Calculated properties

CaH4O2Br2 (C2/m) was studied in HSE06, where its computed E_gap equals 6.16 eV.

MoWS4 (No. 187) (-1% uniaxial strain along [11-20]) was studied in revPBE0, where its computed E_gap equals 2.13 eV. Experimentally, unstrained MoWS4 (alloy, P63/mmc) has a band gap of 1.4 eV (photoluminescence at ambient conditions).

Zn3HgS3Se (No. 160) was studied in DD-RSH-CAM, where its computed E_gap equals 2.49 eV.

NbLaBa2O6 (No. 12) (+2% uniaxial strain along [100], other dimensions held) was studied in LC-ωPBE, where its computed E_gap equals 10.07 eV.

Within r²SCAN, Cd2Rb2F4BrCl (No. 107) is found to have a computed E_gap of 3.64 eV.

CaBaTe2 (No. 160) was studied in PBEsol, where its computed E_gap equals 1.42 eV.

Within GFN1-xTB (tight binding), Ge3Si6C (Cm) is found to have a computed E_gap of 0.25 eV.

SnSiGe4N8 (Pm) was studied in HSEsol+SOC, where its computed E_gap equals 3.56 eV.

Within PBEsol, Sn3AgAu4 (No. 25) (+2% uniaxial strain along [001]) is found to have a computed E_gap of 0.00 eV.

Within N12-SX, gallium(II) sulfide (GaS) (No. 166) is found to have a computed E_gap of 2.63 eV. When GaS (3-layer polytype, R-3m) is measured, the band gap is 2.55 eV (film, room-temperature photoluminescence).

Ir6TiHfSc4 (No. 12) (+1% biaxial strain in the (100) plane) was studied in HSE06, where its computed E_gap equals 0.00 eV.

Within HSE06, Sn2Pd2Ba (No. 12) (+0.8% uniaxial strain along [100]) is found to have a computed E_gap of 0.00 eV.

Within rev-vdW-DF2, NbWS2Te2 (P3m1) is found to have a computed E_gap of 0.00 eV.

Within TASK, HfSiS4 (No. 141) is found to have a computed E_gap of 2.58 eV.

HfHgCl6 (No. 148) (+4.5% uniaxial strain along [0001]) was studied in HSE06, where its computed E_gap equals 3.31 eV.

chalcopyrite magnesium silicon arsenide (No. 122) (+3% biaxial strain in the (001) plane) was studied in v2-sregTM, where its computed E_gap equals 1.11 eV. Experiment gives unstrained MgSiAs2 (I-42d) a band gap of 1.83 eV.

Bi2In2S (R-3m) was studied in AM05, where its computed E_gap equals 0.00 eV.

ScCsO2 (No. 166) was studied in HSE06, where its computed E_gap equals 3.60 eV.

Within r2SCAN+D3(BJ), CdI2-type vanadium diiodide (No. 164) (+1.5% uniaxial strain along [1-100]) is found to have a computed E_gap of 1.94 eV.

Within HSE06+D3(BJ), P4Se4Br3Cl (No. 8) is found to have a computed E_gap of 1.29 eV.

LiCu2PSe4 (I-42m) was studied in WC, where its computed E_gap equals 0.76 eV.

AlCuIrNb (No. 216) was studied in HISS, where its computed E_gap equals 0.70 eV.

VNbTa4C3 (No. 156) was studied in r2SCAN+SOC, where its computed E_gap equals 0.00 eV.

Within optB88-vdW, TiWSiC3 (No. 156) is found to have a computed E_gap of 0.00 eV.